When Ga3Al2NP4 (Cm) is calculated with DFT-HSE06, the computed band-gap energy is 1.68 eV.
We ran DFT-HSE06 on the (10-10) facet of Sr2CaO3 (P-3m1) (12.3 Å slab) and found that its computed band-gap energy is 1.97 eV.
When a (100)-oriented film of ZrPd2Al5 (slab thickness of about 10 Å, indexed in the ordered cell, Al atoms nearest the surface replaced with Cd) is calculated with DFT-HSE06, the computed band-gap energy is 0.00 eV.
We ran HISS on the (10-10) facet of Pd2NiAu (R-3m) (6.4 Å slab) and found that its computed band-gap energy is 0.00 eV.
When the (11-20) facet of Hf4AuZnN2 (P-6m2) (6.4 Å slab) is calculated with r2SCAN+SOC, the computed band-gap energy is 0.00 eV.
When ScIn3Zn2N2 (Amm2) is calculated with DFT-PBEsol, the computed band-gap energy is 0.00 eV.
We ran DFT-HSE06 on a (101)-oriented film of TaAu (roughly 8 Å in thickness, corresponding to a {221} face of the cubic parent) and found that its computed band-gap energy is 0.00 eV.
When PdPtAg2O4 (P2/m) is calculated with B3LYP, the computed band-gap energy is 1.37 eV.
We ran DFT-HSE06 on the (110) facet of Ta2AuAl (P4/mmm) (4.0 Å slab) and found that its computed band-gap energy is 0.00 eV.
When a sheet of CaTlSCl (R3m) (2 layers) is calculated with DFT-HSE06, the computed band-gap energy is 1.44 eV.
We ran DFT-HSE06 on the (010) facet of Ba2YS3 (C2/m) (6.3 Å slab) and found that its computed band-gap energy is 0.00 eV.
When the (100) facet of Ge3Si2C (I-4m2) (7.4-Å-thick slab passivated with hydrogen) is calculated with DFT-HSE06, the computed band-gap energy is 1.08 eV.
We ran HSEsol on wurtz-stannite Li2CdGeS4 and found that its computed band-gap energy is 3.37 eV. In the lab, it shows a band gap of 3.15 eV.
We ran GW (G₀W₀@HSE06) on InAl2PSb2 (Imm2) and found that its computed band-gap energy is 1.77 eV.
We ran HISS on chromous bromide (CrBr2) (P42/mnm) and found that its computed band-gap energy is 4.03 eV.
We ran DFT-PBEsol on the (100) facet of In2GaAlTe4 (I-42m) (4.1 Å slab) and found that its computed band-gap energy is 0.70 eV.
When the (0001) facet of Fe2Al (P-3m1) (10.2 Å slab) is calculated with DFT-HSE06, the computed band-gap energy is 0.00 eV.
We ran DFT-HSE06 on the (010) facet of PtGeTe (Pca21) (18.9 Å slab) and found that its computed band-gap energy is 0.26 eV.
When FeMnCo2Ni8 (P-31m) is calculated with HSE12s, the computed band-gap energy is 0.00 eV.
We ran HISS+SOC on the (010) facet of Ag2CdSiS3Se (Cm) (11.7 Å slab) and found that its computed band-gap energy is 2.76 eV.
We ran DFT-HSE06 on the (110) facet of Ra2LaOsO6 (Fm-3m) (12.2 Å slab) (remark: not the ground state) and found that its computed band-gap energy is 1.08 eV.
When a (001) film of Y2CoAl4Ge2 (about 10 Å thick (on the ordered crystal's own axes), with Sc for the outermost Y) is calculated with PBEsol+DMFT, the computed band-gap energy is 0.00 eV.
When Au4InSnSb2 (I4/mmm) is calculated with DFT-r2SCAN, the computed band-gap energy is 0.00 eV.
When the (100) facet of Cd2HgTe3 (Cmc21) (13.8 Å slab) is calculated with DFT-HSE06, the computed band-gap energy is 1.68 eV.
When the (10-10) surface of RuB (P63/mmc) (4.9 Å film) is calculated with vdW-DF-C09, the computed band-gap energy is 0.00 eV.
We ran DFT (LDA) on the (10-10) facet of YAuSi (P-62m) (18.0 Å slab) and found that its computed band-gap energy is 0.00 eV.
We ran HSE12 on an isolated sheet of zirconium(IV) selenide (ZrSe2) (P63mc) (thickness of 2 layers) and found that its computed band-gap energy is 1.39 eV. Measurements on ZrSe2 (P-3m1) find a band gap of 1.1 eV (film, doped, 1 layer, 300 K, ARPES).
When Ba2InGa3O8 (R-3m) is calculated with DFT-HSE06, the computed band-gap energy is 2.90 eV.
We ran r2SCAN0 on MgC2 (P42/mnm) and found that its computed band-gap energy is 4.73 eV.
We ran HSEsol on a (001)-oriented film of strontium monosulfide (SrS) (roughly 15 Å in thickness, outermost Sr sites occupied by Zn) and found that its computed band-gap energy is 0.99 eV.
When a (110)-oriented film of Mg3Zn2In (slab thickness of about 9 Å, indexed in the ordered cell, Mg atoms nearest the surface replaced with Ca) is calculated with DFT-HSE06, the computed band-gap energy is 0.00 eV.
We ran DFT (LDA) on Sc4ZrAg (P4/mmm) and found that its computed band-gap energy is 0.00 eV.